First-principles data

GeP2 (space group Pa-3, no. 205); HSE; softest optical mode frequency at q = 0 (negative if unstable) 94.64 cm⁻¹
Be3HgTe4 (space group P-43m), +3% biaxial strain in the (110) plane; B3PW91; calculated electronic band gap 2.0 eV
niobium molybdenum oxide Nb2MoO8 (space group Cm, no. 8); GGA-PBEsol; relative permittivity ε_r (electronic contribution, averaged over directions) 5.980; long-wavelength index of refraction (isotropic average) 2.445
rubidium cadmium bismuth iodide RbCdBiI6 (space group P312, no. 149), under 6 GPa; r²SCAN; cell length a 7.497 Å; lattice parameter c 6.852 Å; volumetric mass density 5.816 g/cm^3; mean nearest-neighbour distance 2.946 Å; shortest Cd nearest-neighbour distance 2.896 Å; longest Cd bond length in the first coordination shell 2.896 Å
h-BN (space group P63/mmc), +1.5% uniaxial strain along [1-100]; r2SCAN+rVV10; cell length a 2.527 Å; volumetric mass density 2.306 g/cm^3; mean nearest-neighbour distance 1.448 Å; shortest B nearest-neighbour distance 1.448 Å; longest B bond length in the first coordination shell 1.461 Å; strain averaged over the two transverse directions -0.172 % [observed: unstrained BN (hexagonal, graphite-type, P63/mmc): a = 2.504 Å; unstrained BN (layered, graphite-like, P63/mmc): density 2.25 g/cm³]
lead titanium oxide PbTiO3 (space group P2_1/m, no. 11); HSE; calculated minimum direct band gap 4.189 eV
calcium aluminum selenide Ca2Al2Se5 (space group P-3m1, no. 164), (0001)-plane biaxial strain: +1.5%; DFT-LDA; volume per atom 25 Å3/atom
Al2PSb (space group Pmc2_1, no. 26), under 2 GPa; HSE; calculated electronic band gap 1.5 eV
GaBP2 (space group R3m), +1.5% uniaxial strain along [1-100]; HSE03; calculated minimum direct band gap 1.755 eV
Sc2SnSiO7 (space group Cm), on the lattice of Sc2SnGeO7; HSE06+BSE; lowest direct exciton binding energy 0.832 eV; energy of the first bright exciton 4.909 eV; real part of the complex refractive index at 589 nm with excitonic effects 1.991
CdGa2SiO6 (space group P-3m1); r2SCAN+D3(BJ) (remark: doubtful); lattice parameter c 14.42 Å
γ-CsPbI3 (space group Pnma), -0.5% biaxial strain in the (001) plane; MACE-MPA-0 (machine-learned potential); strain energy 0.128 meV atom⁻¹; average in-plane normal stress (+ tensile, − compressive) -0.084 GPa
zirconium tungsten sulfide Zr2WS6 (space group C2/m, no. 12); r2SCAN+rVV10; softest optical mode frequency at q = 0 (negative if unstable) 67.87 cm⁻¹
AlGa2P2N (space group Cm, no. 8); GGA-PBEsol; speed of sound (longitudinal, polycrystalline) 6.796 km/s; polycrystalline shear wave velocity 3.863 km/s; Θ_D (elastic) 499.8 K
SrIr3Ga2 intermetallic (space group P6/mmm, no. 191); r²SCAN; shear modulus (VRH average) 77.72 GPa; isotropic Young's modulus in the Voigt–Reuss–Hill (VRH) scheme 201.6 GPa; elastic stiffness coefficient c11 253.6 GPa; elastic stiffness coefficient c12 88.10 GPa; elastic stiffness coefficient c13 133.6 GPa; elastic stiffness coefficient c33 285.0 GPa
TeSeO4 (space group Pmc2_1, no. 26); DD-r2SCANH; calculated electronic band gap 5.6 eV
calcium silver selenide CaAg2Se2 (space group P-3m1, no. 164); HSE; formation enthalpy -1.0 eV per atom
chromium aluminum boride Cr2AlB (space group P6_3/mmc, no. 194), uniaxially strained by +1.6% along [11-20]; r²SCAN; lattice parameter c 12.53 Å; volumetric mass density 5.197 g/cm^3; mean nearest-neighbour distance 2.154 Å; shortest Cr nearest-neighbour distance 1.999 Å; longest Cr bond length in the first coordination shell 2.011 Å; strain averaged over the two transverse directions -0.411 %
AlB3N4 (space group Pm, no. 6), uniaxially strained by -1.5% along [001]; HSE; calculated electronic band gap 4.3 eV
epsilon-InSe (space group P-6m2), -3% uniaxial strain along [0001]; DFT-LDA; strain energy 3.085 meV atom⁻¹; uniaxial stress (+ tensile, − compressive) -1.102 GPa
ferroelectric NbLiO3 (space group R3c, no. 161), uniaxially strained by +2.4% along [0001]; PET-OMat-S (machine-learned potential); volume per atom 11 Å3/atom [observed: unstrained NbLiO3 (R3c): volume 10.62 Å³/atom (293 K, diffraction)]
HfTaCu (space group P4/nmm); GGA-PBEsol; free-carrier plasma energy averaged over all directions 4.122 eV; ab-plane unscreened plasma frequency 4.587 eV; directionally averaged resistivity–mean free path product 9.530 10⁻¹⁶ Ω m²; resistivity–mean free path product in the basal plane 7.473 10⁻¹⁶ Ω m²; ρ × λ parallel to the c axis 21.20 10⁻¹⁶ Ω m²
strontium copper germanide SrCuGe3 (space group I4mm, no. 107); HSE; volume per atom 20 Å3/atom
magnesium zinc selenide Mg3ZnSe4 (space group R-3m, no. 166); mBEEF; formation enthalpy -1.1 eV per atom